## InY3O6 [P1, no. 1]
r²SCAN results
calculated least direct gap: 4.04 eV
experiment: Y1.5In0.5O3 (alloy, Ia-3): band gap 4.7 eV (film, UV-vis transmission)

## ScHI2 [P6_3/mmc, no. 194], (0001) face
HSE06, as a correction to r2SCAN+rVV10 results
ionisation energy by HSE06: 5.76 eV
electron affinity by HSE06: 2.97 eV

## FeZrP [Pnma, no. 62]
r2SCAN+rVV10 results
magnetic moment: 0.0 μB per atom

## CaSiSbP [I2_12_12_1, no. 24], neutral silicon vacancy, in the silicon-rich limit
r²SCAN results
formation energy: 1.3 eV

## Y2MoO6 [C2/c]
HSE06 results
calculated least direct gap: 3.44 eV

## InAsTe3 [R3m, no. 160]
r2SCAN+rVV10 results
formation energy: -0.2 eV per atom

## monoclinic gallium oxide, spin polarization neglected
r²SCAN results
formation energy: -2.1 eV per atom
experiment: Ga2O3 (C2/m): formation enthalpy -1080 kJ/mol (298 K)

## RhFeSr3O6 [R-3c, no. 167]
r²SCAN results
density: 5.90 g/cm³
energy above competing phases: -15 meV/atom
cohesive energy: 5.30 eV/atom

## Bi4PtPd3 [Cm, no. 8], (22-1) face
r²SCAN results
surface energy: 0.7 J/m²

## Mg3Si4O10(O2) [Cc]
r²SCAN results
electronic permittivity by r2SCAN: 2.39

## AgGe2SbTe4 [Pm, no. 6], (111) face
r²SCAN results
surface energy: 0.2 J/m²

## GaZnLuO4 [C2/m, no. 12]
HSE06 results
calculated least direct gap: 4.14 eV

## Zn3PdSc4 [P4/mmm, no. 123]
r²SCAN results
magnetic moment: 0.0 μB per atom

## RbDySe4 [P4/nbm]
HSE06 results
remark: 4f levels left out
calculated band gap: 1.2 eV

## SrBaSiS4 [Pnma, no. 62]
HSE06 results
calculated band gap: 3.9 eV

## InHgAsSe [R3m, no. 160]
HSE06 results
calculated least direct gap: 0.20 eV
calculated band gap with spin-orbit coupling: 0.08 eV

## Al3LaO6 [C2/c, no. 15], fluorine in an interstitial position
r2SCAN, against HSE06's band edges results
defect's donor level, below the conduction-band bottom: 4.49 eV
defect's acceptor level, above the valence-band top: 1.22 eV
defect's deepest level, from the nearer band edge: 1.22 eV

## Ti6O2N [P-31m], partner: Ag(111), face: (0 0 1)
r²SCAN results
work of adhesion to Ag(111) by r2SCAN: 2.97 J/m²
wetting ratio with Ag(111) by r2SCAN: 1.64

## SnNd8Ag7Cs16Br48 [Fm-3m, no. 225]
PBEsol results
volume: 36 Å³ per atom

## Sn2InTe3 [P-3m1, no. 164]
r2SCAN+rVV10 results
formation energy: -0.3 eV per atom

## Cu3Mg [P6_3/mmc, no. 194], (10-10) face, slab: large
RPBE results
adsorption energy of H by RPBE: -0.258 eV

## CdMgGe2As4 [I-4, no. 82]
an optimally tuned hybrid (PBE-based, with a spin-orbit correction) results
calculated excess of the least direct gap over the band gap, by the optimally tuned hybrid: 0.00 eV

## Er5P4S [I4/m, no. 87]
r²SCAN results
remark: 4f moments left out
magnetic moment: 0.0 μB per atom

## Sc2MgO4 [Fd-3m, no. 227]
r²SCAN results
bulk modulus: 156 GPa